compound; symmetry; experiment; functional; formation energy [eV/atom]
SrAl2As2O7; R32; -; r2SCAN; -2.53
calcium peroxide; I4/mmm; formation enthalpy = -157.5 kcal/mol; r2SCAN; -2.08
NaLi2AsO4; Pmn2_1; -; r2SCAN; -2.02
CuTaS3; Pnma; -; r2SCAN; -0.92
ordered Cd0.8Zn0.2Te; R3m; -; r2SCAN+rVV10; -0.51
Ba4InNbO8; Cmmm; -; r2SCAN; -2.90
Y6N5; C2/m; -; r2SCAN; -1.77
ZnFeSn2O6; P1; -; r2SCAN+U; -1.77
Ge2SiAs3; C2/m; -; r2SCAN+rVV10; -0.07
Ca2AgSbS4; Fmm2; -; r2SCAN; -1.35
PtS2; Fd-3m; PtS2 (P-3m1): formation enthalpy = -108.8 kJ/mol, or -0.3759 eV/atom; r2SCAN; -0.45
Ti4SiN2; Cmcm; -; r2SCAN; -1.43
ordered CuGa0.5Al0.5Se2; I-42m; -; r2SCAN; -0.65
Ba3Zr2MoO9; C2/m; -; r2SCAN+U; -3.34
Lu2ZrO5; Cmcm; -; r2SCAN; -3.79
chalcopyrite GaAs0.5P0.5; I-42d; -; r2SCAN; -0.49
titanium disulfide; P6_3mc; TiS2 (hexagonal, P-3m1): formation enthalpy = -407.1 kJ/mol (298 K); r2SCAN+rVV10; -1.51
ZnGa2SeS3; P1; -; r2SCAN; -0.86
KLiZnO2; C2/m; -; r2SCAN; -1.71
4H-Ba0.5Sr0.5MnO3; -; -; r2SCAN+U; -2.54
KYO2; R-3m; -; r2SCAN; -3.02
CsSmO2; P6_3/mmc; -; r2SCAN; -2.81
Mg4Sb2O9; P-3c1; -; r2SCAN; -2.38
BaSeS2; P-421m; -; r2SCAN+rVV10; -1.31
Ba4Bi2O9; P-1; -; r2SCAN; -2.15
KPd2O3; R-3m; -; r2SCAN; -0.92
CuMg2GaSe4; I-42m; -; r2SCAN; -0.99
LiP; P21/c; -; r2SCAN; -0.61
Mo2Ga2C; P6_3/mmc; -; r2SCAN; -0.15
layered LiCoO2; R-3m; formation enthalpy = -679.6 kJ/mol, or -1.761 eV/atom (powder, 300 K); r2SCAN+U; -1.70
sodium tetrasulfide; I-42d; formation enthalpy = -99 kcal/mol for Na2S4; r2SCAN; -0.71
AgFe(SO4)2; C2/m; -; r2SCAN+U; -1.45